Formula	Space group	Case	Method	Remark	net magnetic moment μ [μB per atom]	experimental value
KCu2NiF7	C2/c	-	PBE+U	-	0.00	-
Nb3Mo3CoAg	R3	-	DFT-r2SCAN	-	0.27	-
B2 FeCo	-	-	DFT-PBE	-	2.25	saturation moment per atom = 2.42 μB (magnetization)
Ce2Ru3Pt3B4	P6/mmm, hexagonal	+1.5% axial strain along [0001] at fixed cross-section	DFT-PBEsol	doubtful	0.04	-
TlMnF3	Pm-3m	on the lattice of KMnF3	DFT-PBE	-	1.00	-
spinel mercury chromium sulfide	-	uniaxial strain ε = +1.5% along [001]	DFT-PBE	-	0.86	unstrained HgCr2S4 (spinel, Fd-3m): saturation moment per atom = 0.78 μB (in a saturating field, metamagnetic, spiral order in zero field)
CoZn2WO6	R3, rhombohedral	-	PBE+U	-	0.00	-
TiBiRu2O6	R3, rhombohedral	biaxially strained by +3% in the (11-20) plane, cell otherwise fixed	DFT-PBEsol	-	0.10	-
GdCo4As2	P42/mnm, tetragonal	-	PBE+U	-	0.63	-
Mo2Co	Fm-3m	-	DFT-PBE	not the ground state; doubtful	0.12	-
RhCu	Pmma, orthorhombic	-	PBE+D2	-	0.28	-
tetrairon nitride	Pm-3m, cubic	spin-polarized, FM	PW91	-	2.03	Fe4N (γ', Pm-3m): saturation moment per atom = 1.76 μB (low temperature)